Computed values

rhombohedral Al<sub>2</sub>B<sub>3</sub>N<sub>5</sub> (R3m) was studied in HSEsol, where its computed widest gap near the Fermi level equals 3.848 eV and its computed gap between filled and empty levels equals 3.848 eV.
Within DFT-PBEsol, orthorhombic CrCoCu(110) surface (Imm2) (10.1 Å thick film) (remark: doubtful) is found to have a mean distance to the nearest neighbour of 2.364 Å, a distance between the film's outermost nuclei of 8.443 Å and a shortest distance between two atoms of 2.248 Å.
rock-salt lanthanum monoantimonide (Fm-3m) was studied in DFT-PBEsol, where its volume equals 34 Å³/atom. As measured, it has a volume of 33.93 Å³/atom (diffraction).
Heusler AlV<sub>3</sub> was studied in DFT (LDA), where its density of states within about 0.4 eV of the Fermi level equals 1.145 states/eV per atom.